r2SCAN meta-GGA gives KPF6 (R-3) (+3.6% shear strain between [0001] and [11-20]) an electron effective mass m* of 0.60 mₑ.
SG4 predicts that monoclinic Cu2ZnSnS3Se (Cc) (under biaxial strain of +3% in the (001) plane, other dimensions fixed) has a DOS near E_F (about ±0.4 eV) of 0.334 states/eV per atom, an E_strained − E_unstrained of 16.03 meV per atom and an average in-plane stress (tensile positive) of 4.089 GPa.
r2SCAN meta-GGA gives tetragonal Ti-Ag-Pt-Al compound TiAgPtAl (I-4m2) (at the lattice parameters of TiCoPtAl) an average nearest-neighbor distance of 2.635 Å and a ⟨d⟩ from the Ag site to its 12 NNs of 2.683 Å.
DFT-LDA predicts that cubic Ca-Pb compound CaPb3 (Pm-3m) has a cell volume per atom of 27.8 Å3/atom. As measured, it has a volume of 29.25 Å³/atom (diffraction).
HSE06 hybrid DFT gives monoclinic Sc4As2Se3 (C2/m) a cell volume per atom of 23.2 Å3/atom.
DFT (PBEsol) gives SrIr3Ga2 (P6/mmm) (+2.25% shear strain between [1-100] and [11-20]) (remark: doubtful) a DOS near E_F (about ±0.2 eV) of 0.518 states/eV per atom.
r2SCAN meta-GGA predicts that a 2D sheet of scandium aluminum chloride ScAlCl6 (strained +1.5% along both in-plane axes) has an average nearest-neighbor distance of 2.359 Å, a vertical distance between the top and bottom atoms of 2.709 Å, a smallest first-neighbour distance of aluminum of 2.339 Å and a distance from Al to its farthest first-shell neighbor of 2.339 Å.
r2SCAN+D3(BJ) gives monoclinic HfSn4S8Se2 (C2/m) ((001)-plane biaxial strain: -1.5%) an a of 22.57 Å, a cell parameter along the b axis of 3.620 Å, a c of 8.851 Å, a calculated density of 5.070 g cm⁻³, an average nearest-neighbor distance of 2.564 Å and a smallest first-neighbour distance of selenium of 2.657 Å.